Computed values

| crystal | space group | case | theory | remark | result | experimental value |
|---|---|---|---|---|---|---|
| tetragonal Ni₂Si₂Y | #139 | under biaxial strain of +2% in the (110) plane | OFR2 | - | volume 15 Å^3/atom | unstrained Ni2Si2Y (I4/mmm): volume = 14.97 Å³/atom (diffraction) |
| BeZnGe2Bi4 | I-4 | - | r2SCAN | - | volume 30 Å^3/atom | - |
| tetragonal Al₄Ir₅Ta | #123 | - | BEEF-vdW | - | near-Fermi-level density of states (DOS, window half-width ≈ 0.2 eV) 0.204 states/eV per atom | - |
| orthorhombic Ag₂Se₃Si | #36 | - | PET-OMat-S (machine-learned potential) | - | formation energy per atom -0.3 eV atom⁻¹ | - |
| rhombohedral AgBaInPd | #160 | - | HISS+SOC | - | near-Fermi-level density of states (DOS, window half-width ≈ 0.2 eV) 0.419 states/eV per atom; ⟨v_F⟩ 7.215 10⁵ m/s | - |
| tetragonal Ag₂Al₂La | #139 | under biaxial strain of +0.75% in the (110) plane | HSE06 | - | calculated E_gap 0.0 eV | - |
| trigonal Cl₆Cs₂LiSc | #164 | - | PET-OMat-S (machine-learned potential) | - | compression modulus 12 GPa | - |
| LaAlF6 | Fm-3m | - | PET-MAD-S 1.6 (machine-learned potential) | without LO-TO splitting | maximum zone-center phonon frequency (no LO-TO splitting) 627 cm⁻¹ | - |
| cubic H₆IrLiSr | #216 | - | SevenNet-l3i5 (machine-learned potential) | without LO-TO splitting | maximum zone-center phonon frequency (no LO-TO splitting) 2198 cm⁻¹ | - |
| hexagonal Si₂Y | #191 | under +2.4% shear between [0001] and [11̄00] | r2SCAN | - | near-Fermi-level density of states (DOS, window half-width ≈ 0.2 eV) 0.553 states/eV per atom; ⟨v_F⟩ 7.392 10⁵ m/s; strain energy per atom 1.720 meV/atom; shearing stress 1.193 GPa | - |
| monoclinic Hg₂S₃Se₂TeZn₄ | #5 | - | PBEsol | without LO-TO splitting | maximum zone-center phonon frequency (no LO-TO splitting) 293 cm⁻¹ | - |
| cubic Cl₆GeKTl | #216 | - | mTASK | doubtful | reciprocal of the direction-averaged inverse hole effective mass 2.001 m_0 | - |
| orthorhombic Al₂As₃Ga₂P | #42 | - | r2SCAN+D4 | without LO-TO splitting | maximum zone-center phonon frequency (no LO-TO splitting) 422 cm⁻¹ | - |
| tetragonal ReRhZr₂ | #123 | constrained to the Zr₂FeRh lattice | r2SCAN | without LO-TO splitting | maximum zone-center phonon frequency (no LO-TO splitting) 280 cm⁻¹ | - |
| Ti2W3 | R-3m | +2% biaxial strain in the (0001) plane | MACE-MPA-0 (machine-learned potential) | without LO-TO splitting | maximum zone-center phonon frequency (no LO-TO splitting) 264 cm⁻¹ | - |
| rhombohedral AuLaPd₂ | #160 | constrained to the LaAuCu₂ lattice | revTPSS | - | near-Fermi-level density of states (DOS, window half-width ≈ 0.2 eV) 0.572 states/eV per atom; ⟨v_F⟩ 3.743 10⁵ m/s | - |
| orthorhombic BaGe₄Pd₂Si₂Sr | #38 | - | SevenNet-0 (machine-learned potential) | - | compression modulus 74 GPa | - |
| BiInSe3 | R3m | at 3 GPa | LDA | - | volume 24 Å^3/atom | - |
| hexagonal AlGaNi₂ | #194 | - | r2SCAN | - | ρ_ph(300 K) in the ab plane 5.878 μΩ-cm; ρ_ph(300 K) along c 10.61 μΩ-cm; dimensionless electron–phonon coupling λ_el-ph 0.224; electron mean free path λ (300 K) 13.61 nm | - |
| monoclinic Ag₈Au₃Cu | #12 | - | r2SCAN+D3(BJ)+SOC | - | volume 16 Å^3/atom | - |
| monoclinic CdNa₂Te₄Th | #10 | - | r2SCAN | - | volumetric mass density 5.775 g/cm3; ⟨d_NN⟩ 3.112 Å; lattice parameter a 7.720 Å; cell length b 4.467 Å; c-axis lattice parameter 7.984 Å; interaxial angle β in the conventional cell 109.8 deg | - |
| Na3LuBr6 | R3 | - | r2SCAN | - | volume 30 Å^3/atom | - |
| orthorhombic In₂N₃Sc | #44 | - | WC | - | calculated direct gap E_g,dir 1.131 eV | - |
| tetragonal Co₄Fe₃Ge | #123 | at a pressure of 8 GPa | r2SCAN | without LO-TO splitting | maximum zone-center phonon frequency (no LO-TO splitting) 327 cm⁻¹ | - |
| trigonal C₄Si₂VW | #156 | - | r2SCAN | - | formation energy per atom 0.0 eV atom⁻¹ | - |
| tetragonal AgZnZr₄ | #123 | - | HSE06 | - | calculated E_gap 0.0 eV | - |
| RbKLi2Te2 | P4mm | - | PBEsol | - | m_e* 0.24 m_0 | - |
| tetragonal AgCuV₃ | #107 | - | r2SCAN | - | volume 14 Å^3/atom | - |
| tetragonal Ba₂GeO₄ | #139 | - | HSE06 | - | calculated direct gap E_g,dir 4.563 eV | - |
| trigonal AlAsSeSi | #156 | [112̄0] axis strained by +2%, remaining dimensions unchanged | rVV10 | - | strain energy per atom 3.298 meV/atom; uniaxial stress σ (positive in tension) 2.078 GPa | - |
| tetragonal CdHfSb | #129 | - | PBEsol | - | formation energy per atom -0.3 eV atom⁻¹ | - |
| monoclinic F₆MgV₂ | #12 | - | rVV10 | not the ground state; without LO-TO splitting | maximum zone-center phonon frequency (no LO-TO splitting) 459 cm⁻¹ | - |